Computed values

Zr$_2$NiSi$_4$SbTe (Cmmm) | r²SCAN | shear modulus 74 GPa | Young's modulus 180 GPa
Th$_5$Si$_4$(0001) surface (P6/mmm) | r²SCAN | surface energy 1.62 J/m2
LaGeSe$_3$(100) surface (P2$_1$/c) | r2SCAN+rVV10 | ionization energy 5.31 eV
chalcopyrite CdSnAs2 (I-42d) | r2SCAN+rVV10 | density 5.65 g/cm³ | energy above competing phases -52 meV/atom | cohesive energy 2.91 eV/atom | states at Fermi level 0.00 per eV per atom; vs measured: density 5.72 g/cm³ (chalcopyrite)
Sn(SO4)2 (Pc), carriers: electrons | HSE06 with spin-orbit coupling where it matters, over all directions | mean electron mass 0.59 m_e
ordered Mg$_{0.75}$Hg$_{0.25}$Se (I$\bar{4}$2m) | r2SCAN+rVV10 | energy of formation -1.14 eV/atom
HgZn38PtTe40 (Pm) | r2SCAN+rVV10 (remark: the magnetic order is undecided) | net moment 0.00 μB/atom
CuMnVO$_4$ (P$\bar{1}$) | r2SCAN+U | volume 15.2 Å³/atom; vs measured: CuMnVO4 (Cmcm): volume 11.67 Å³/atom (293 K, diffraction)
ordered Zr$_{0.5}$Ti$_{0.5}$Al$_3$ (P4/mmm) | r²SCAN | energy of formation -0.46 eV/atom
NiNb3F18 (R32), (10-14) surface | r2SCAN+rVV10 (remark: about 0.5 eV more on a face of like energy) | semilocal ionisation energy 10.07 eV | semilocal electron affinity 9.06 eV
rhombohedral tricalcium silicate (R3m) | r²SCAN | density 3.09 g/cm³ | energy above competing phases 52 meV/atom | cohesive energy 6.04 eV/atom; vs measured: density 3.22 g/cm³ (rhombohedral)
Zn15Hf16RuO48 (P1) | HSE06 | volume 11.7 Å³/atom